cubic CoFe (Pm-3m, #221) by GGA-PBEsol => Debye temperature Θ<sub>D</sub> from the average sound velocity 505.0 K
wurtzite GaN by r²SCAN => Debye temperature Θ<sub>D</sub> from the average sound velocity 640.2 K; vs experiment: Debye temperature 636 K (wurtzite, 0 K, from elastic constants, derived from measured elastic constants)
orthorhombic AlTaO<sub>4</sub> (Pnc2, #30) by GGA-PBEsol => Debye temperature Θ<sub>D</sub> from the average sound velocity 541.5 K
Cd4Se3Te (Pmm2) by DFT-LDA => Debye temperature Θ<sub>D</sub> from the average sound velocity 181.2 K